Simulation summary

compound  space group  case  method  remark  result  expt.
PtRuGeSi  P4mm, tetragonal  -  DFT (LDA)  -  N(E) within ~0.2 eV of E_F 0.406 states/eV per atom; mean Fermi velocity ⟨v_F⟩ 4.456 10⁵ m/s  -
AlIn2ScO6  R3, rhombohedral  -1.2% biaxial strain in the (0001) plane  MACE-MPA-0+D3(BJ) (machine-learned potential)  -  volume per atom 11.3 Å^3/atom  -
Al2Cu4NbTi  Pmm2, orthorhombic  -  PET-OMat-S (machine-learned potential)  -  E_form -0.14 eV/atom  -
LuYO3  R32, rhombohedral  -  DFT-PBEsol  -  crystal density 7.461 g/cm³; ⟨d_NN⟩ 2.200 Å; length of lattice vector a 5.689 Å; lattice constant c 14.86 Å; average Lu-site bond length (6 nearest neighbors) 2.240 Å  -
NiCoSi4  R-3m, rhombohedral  +0.75% uniaxial strain along [11-20]  optB88-vdW  -  Fermi-level density of states 0.201 states/eV per atom  -
ordered Ga0.5Al0.5Sb  R3m, rhombohedral  -1.5% uniaxial strain along [0001]  DFT (LDA)  without LO-TO splitting  highest optical phonon frequency at Γ 331 cm⁻¹  -
CuRb3O2  P21/c, monoclinic  -  DFT-PBEsol  -  length of lattice vector a 6.678 Å; b-axis length 9.610 Å; lattice constant c 9.347 Å; crystal density 4.201 g/cm³; ⟨d_NN⟩ 2.291 Å; conventional unit-cell parameter β 111.9 °  a = 9.319, b = 9.658, c = 6.759 Å (X-ray diffraction, on the paper's own axes)
Ti6TaZrSi8  Pmm2, orthorhombic  -  DFT-PBEsol  -  N(E) within ~0.4 eV of E_F 0.590 states/eV per atom  -
orthorhombic CaCl2  Pnnm, orthorhombic  -  DFT-HSE06  -  calculated band gap 7.10 eV  band gap = 10.5 eV (single crystal, XPS and quantum yield)
D019 GaTi3  P63/mmc, hexagonal  +1.5% biaxial strain in the (0001) plane  DFT-PBE  -  total energy per atom referenced to zero strain 4.659 meV atom⁻¹; average in-plane stress (σ_xx + σ_yy)/2 (tensile > 0) 3.185 GPa  -
ScB5N6  P3m1, trigonal  -  rev-vdW-DF2  doubtful: it includes the strain energy of another functional's geometry  E_form -0.82 eV/atom  -
InS  I4/mcm, tetragonal  +0.75% uniaxial strain along [110]  PET-OMat-S (machine-learned potential)  -  total energy per atom referenced to zero strain 0.117 meV atom⁻¹; uniaxial normal stress (compression negative) 0.190 GPa  -
2H-SiC  P63mc  -1.5% uniaxial strain along [11-20]  HSE06@PBE  -  calculated band gap 3.05 eV  unstrained SiC (2H, P63mc): band gap = 3.2 eV
CuCsF2  R-3m, rhombohedral  -  r2SCAN+D3(BJ)  -  calculated direct band gap 0.841 eV  -
ordered CoPdSi0.5Ge0.5  Pm, monoclinic  -  DFT-PBE  -  E_form -0.37 eV/atom  -
Cu2Co2As  P2, monoclinic  -  DFT-PBE  -  E_form 0.17 eV/atom  -